Calculated properties

Within DFT (r2SCAN), tetragonal LiZnGaAs2 (P-4m2) is found to have a binding energy of a hydrogen-like donor of 3.4 meV, an orbital radius of a hydrogen-like donor of 139.7 Å and a static permittivity that screens a point charge of 15.3.
orthorhombic RbAgTe (Pmma) was studied in DFT (r2SCAN), where its shear modulus equals 7 GPa and its Young's modulus equals 19 GPa.
Within DFT (r2SCAN), triclinic TiV3W6Hg2 (P-1) is found to have a density of 14.23 g/cm³, a cohesive energy of 5.68 eV/atom and a states at Fermi level of 0.508 per eV per atom.
Within r2SCAN+U+rVV10, β-lithium orthovanadate is found to have a shear modulus of 36 GPa and a Young's modulus of 93 GPa.
The (10-10) surface of hexagonal SrCu2Al3 (P6/mmm) was studied in DFT (r2SCAN), where its surface energy equals 1.09 J/m2.
Within a calculation of effective masses (r2SCAN on HSE06's structure, without spin-orbit coupling), BN (R3m) is found to have a distance from the electrons' edge to the other spin's of 0.00 eV, an electrons' distance to the next band at their edge of 0.33 eV, a holes' least distance to the next band, among the states near their edge of 0.00 eV, a hole mass in the lightest direction of 0.83 mₑ, a hole mass in the heaviest direction of 1.29 mₑ and a distance from the holes' edge to the other spin's of 0.00 eV.
In experiments on SiO2 (P42/mnm), the optical gap is 8.75 eV (single crystal, 290 K, optical absorption threshold). Within hybrid DFT (HSE06), tetragonal SiO2 (silica) (I4/m) is found to have a theoretical least direct gap of 7.32 eV.
Within DFT (r2SCAN), LiSr2AlAs2Se (P2/m) is found to have a volume of 25.1 Å³/atom.
tetragonal WP4O12 (I-4) was studied in DFT (r2SCAN), where its volume equals 11.6 Å³/atom.
Within hybrid DFT (HSE06), rhombohedral NaSr6Ni4O15 (R32) is found to have a theoretical band gap of 0.00 eV.
Within r2SCAN+rVV10, tetragonal SrCu2SiSe4 (I-42m) is found to have a net magnetic moment of 0.00 μB/atom.
Within r2SCAN+rVV10 with independent particles and HSE06's gap, where absorption reaches 1 per μm, SrPbTe2 (I41/amd) (gap: HSE06, wavelength: 589, thickness: 500) (remark: by direct transitions alone, 0.03 eV above the indirect gap) is found to have a photon energy at which absorption reaches 1 per μm of 2.02 eV.
The (001) surface of monoclinic Fe2Cr2O9 (C2/c) was studied in r2SCAN+U+rVV10, where its surface energy equals 0.22 J/m2.
rhombohedral Zn4Se3S (R3m) was studied in a hybrid's calculation of manganese's light (HSE06 ΔSCF on r2SCAN+U's structure, scaled to measurement), where its energy of Mn²⁺'s emission equals 2.16 eV.
Within hybrid DFT (HSE06), CuSi2N3 (Cmc21) is found to have a theoretical least direct gap of 3.82 eV.
Within r2SCAN+rVV10, tetragonal CsHgBr2Cl (P4/mmm) is found to have a formation energy of -1.27 eV/atom.
Within r2SCAN, with faces that a learned potential relaxed and DFT didn't, rhombohedral Ba4GeO6 (R-3c) is found to have a formation energy of a 5 nm particle, from slabs that a learned potential relaxed and DFT didn't of -2.507 eV per atom.
The (211) surface of tetragonal CoSn2 (cobalt distannide) (I4/mcm) was studied in DFT (r2SCAN), where its surface energy equals 0.78 J/m2.
The (130) surface of Ti4N5H (I4) was studied in DFT (r2SCAN) (remark: on (130), N next to Ti, H to N), where its energy of NH3's fragments side by side in r2SCAN equals -1.10 eV.
The (001) surface of orthorhombic ZnSe2O5 (zinc diselenite) (Pbcn) was studied in r2SCAN+rVV10, where its surface energy equals 0.42 J/m2.
Within DFT (r2SCAN), rhombohedral Ta3Al2C2 (R-3m) is found to have a formation energy of -0.52 eV/atom.
KBa4SiS4 (Pban) was studied in DFT (r2SCAN), where its formation energy equals -1.95 eV/atom.
tetragonal Ca6FeCr5O24 (I-4m2) was studied in r2SCAN+U, where its volume equals 13.6 Å³/atom.
The neutral O vacancy (VO) in monoclinic Cs8W3TeO16 (Pm) (O-rich) was studied in DFT (r2SCAN), where its formation energy equals 1.14 eV.
Within r2SCAN+rVV10, the (100) surface of monoclinic TeSe2 (C2) is found to have an ionization energy of 5.29 eV.
Within r2SCAN+rVV10, trigonal GeSi19C20 (P3m1) is found to have a net magnetic moment of 0.00 μB/atom.
tetragonal CaZr(AsO4)2 (I-4m2) was studied in hybrid DFT (HSE06), where its theoretical least direct gap equals 5.83 eV, its density equals 4.58 g/cm³ and its energy above competing phases equals 23 meV/atom.
tetragonal Ni3Ga2Si (P4/mmm) was studied in a learned potential, on a structure that the potential relaxed and DFT didn't, where its volume by a learned potential, on a structure that it relaxed and DFT didn't equals 11.66 Å³ per atom, its formation energy by a learned potential, on a structure that it relaxed and DFT didn't equals -0.417 eV per atom and its energy above rivals by a learned potential, on a structure that it relaxed and DFT didn't equals 81 meV per atom.
The (110) surface of tetragonal Ag2ZnTiS4 (I-4) (slab: large) was studied in the study of adsorption in HSE06+D4 (starting from r2SCAN's structures), where its adsorption energy of CO by HSE06+D4 equals -0.56 eV.
Within r2SCAN+rVV10, triclinic Er6PtCl10 (P-1) is found to have a density of 5.72 g/cm³ and an energy above competing phases of 27 meV/atom.
The (110) surface of cubic Hf6AgHg (Pm-3) was studied in r2SCAN+rVV10, where its surface energy equals 2.26 J/m2.
hexagonal Al3BC3 (P63/mmc) was studied in HSE06+D3, where its volume equals 11.1 Å³/atom.